Calculated properties

At the DFT (r2SCAN) level, wolframite WNiO4 (+4.5% [010] uniaxial strain) shows a highest spin magnetic moment among all atomic sites of 1.674 μB, an energy difference ΔE with respect to the unstrained lattice of 11.56 meV per atom and an axial stress under uniaxial loading (tensile positive) of 7.896 GPa. When WNiO4 (P2/c) is measured, the ordered moment is 2.25 μB (for Ni, by neutron diffraction, on a single crystal). According to SevenNet-l3i5 (machine-learned potential), delafossite AgScO2 [R-3m] has a ΔEf of -2.28 eV/atom. At the WC level, Hf3Zr2WN6 [P3m1] shows a D(E) averaged from about 0.4 eV below to about 0.4 eV above EF of 0.372 states/eV per atom. At the PET-MAD-S 1.6 (machine-learned potential) level, Rb3CsP2Br10 [Pmm2, No. 25] (remark: without LO-TO splitting) shows a highest Γ-point phonon frequency of 379 cm-1. According to PET-OMat-S (machine-learned potential), SrPd5 [F-43m] has a G_Hill of 30.33 GPa, a Young's modulus (Voigt–Reuss–Hill average) of 82.91 GPa, an elastic stiffness constant C11 of 143.5 GPa, an elastic stiffness constant C12 of 84.14 GPa, an elastic stiffness constant C44 of 30.77 GPa and a Poisson's ratio (Hill) of 0.367. According to PBEsol+DMFT, TaMnSe3 [P21/m, No. 11] (pressure: 1 GPa) has a max. long-lived d moment (PM state) of 3.748 μB and a largest instantaneous d-shell magnetic moment of 3.889 μB. According to DFT-PBEsol, Mg5SSeTe3 [R3m, No. 160] (+2.4% [1-100] uniaxial strain) has a V/N of 29.7 A^3/atom. At the DFT (r2SCAN) level, SnPbSTe [P21/m, No. 11] (remark: doubtful) shows a hole effective mass (harmonic mean over directions) of 0.210 m_0. According to PET-OMat-S (machine-learned potential), Zn2IrSc3 [P4/mmm, No. 123] has a bulk elastic modulus of 93 GPa. According to DFT-PBEsol, FeCuBr2I2 [P1, No. 1] (ε_biax = +2% in the (010) plane) has an electron effective mass m* of 3.35 m_0. At the MACE-MPA-0 (machine-learned potential) level, BiGaIr2Nb2 [I-42d, No. 122] shows a G_Hill of 57.30 GPa, a Young's modulus (Voigt–Reuss–Hill average) of 152.2 GPa, an elastic stiffness constant C11 of 208.4 GPa, an elastic stiffness constant C12 of 119.2 GPa, an elastic stiffness constant C13 of 115.0 GPa and an elastic stiffness constant C33 of 214.8 GPa. At the MACE-MPA-0 (machine-learned potential) level, Cs2LaRuO6 [Fm-3m] shows a V/N of 16.7 A^3/atom. At the hybrid DFT (HSE06) level, Zn2Mg4S3Te3 [P3m1, No. 156] (pressure: 3 GPa) shows an electron effective mass m* of 0.24 m_0. According to DFT (LDA), Sn3TaSSe7 [P3m1, No. 156] (ε_biax = +0.5% in the (0001) plane) has a D(E) averaged from about 0.4 eV below to about 0.4 eV above EF of 0.229 states/eV per atom. At the DFT (r2SCAN) level, Pt2SrBaGe6 [Amm2, No. 38] shows a volumetric mass density of 8.250 g/cc, a nearest-neighbor distance averaged over all atoms of 2.691 angstrom, a unit-cell parameter a of 6.455 angstrom, a lattice parameter b of 6.453 angstrom, a unit-cell parameter c of 10.16 angstrom and an average distance from the Ge site to its first coordination shell of 2.525 angstrom. According to hybrid DFT (HSE06), Au8Ge [I4/mmm, No. 139] (remark: doubtful) has a D(E) averaged from about 0.2 eV below to about 0.2 eV above EF of 0.235 states/eV per atom. At the DFT-PBEsol level, NiRhMnHf [P-42m, No. 111] shows a ΔEf of -0.38 eV/atom. According to HSE06+D3, AsF3 [P63] (at 4 GPa) has a V/N of 14.0 A^3/atom. According to rVV10, C6H12O2 [P-1] has a V/N of 8.2 A^3/atom. Experiment gives C6H12O2 (P-1) a volume of 8.85 Å³/atom (150 K, diffraction). At the PET-OMAD-S (machine-learned potential) level, RbCsBrI [P4/mmm, No. 123] (-3% [100] uniaxial strain) shows a V/N of 48.1 A^3/atom. According to PBEsol+DMFT, Mn2LaGe2N [Cmmm, No. 65] has a max. long-lived d moment (PM state) of 2.841 μB and a largest instantaneous d-shell magnetic moment of 3.188 μB. According to hybrid DFT (HSE06), Sc4Mn4PbSi3 [I4mm] (spins alternating (101) planes) has a magnetic moment of 0.00 μ_B/atom. According to DFT (r2SCAN), AlGa2In4As7 [C2, No. 5] (ε_biax = -0.8% in the (001) plane) has a V/N of 25.6 A^3/atom. According to DFT (r2SCAN), B8P6SbAs [Amm2, No. 38] (-3.6% [001] uniaxial strain) has a hole effective mass (harmonic mean over directions) of 0.319 m_0, an energy difference ΔE with respect to the unstrained lattice of 15.41 meV per atom and an axial stress under uniaxial loading (tensile positive) of -10.63 GPa. According to rMGGAC, CBrN [I4mm] (at 2 GPa) has a computed energy gap of 5.35 eV. According to PET-OMat-S (machine-learned potential), Rb3Ag3As2 [R-3m] has a G_Hill of 6.44 GPa, a Young's modulus (Voigt–Reuss–Hill average) of 17.32 GPa, an elastic stiffness constant C11 of 27.52 GPa, an elastic stiffness constant C12 of 8.74 GPa, an elastic stiffness constant C13 of 15.89 GPa and an elastic stiffness constant C33 of 37.11 GPa. At the MACE-MPA-0 (machine-learned potential) level, W3VNb2 [P4/mmm, No. 123] shows a ΔEf of -0.04 eV/atom. According to BEEF-vdW, CdNi2AgSc4 [R-3m, No. 166] has a V/N of 18.8 A^3/atom. According to DFT (LDA), In12C2P3N [P1, No. 1] has a D(E) averaged from about 0.4 eV below to about 0.4 eV above EF of 0.283 states/eV per atom. According to DFT (LDA), LiCaGe [P63/mmc, No. 194] has a ΔEf of -0.51 eV/atom. At the rev-vdW-DF2 level, Mn2CN2O2 [C2/m, No. 12] shows a ΔEf of -0.77 eV/atom. At the rev-vdW-DF2 level, ordered PtS1.5Te0.5 [P-1, No. 2] shows a D(E) averaged from about 0.4 eV below to about 0.4 eV above EF of 0.242 states/eV per atom and a total energy with respect to the Pm-ordered phase of 5.063 meV per atom.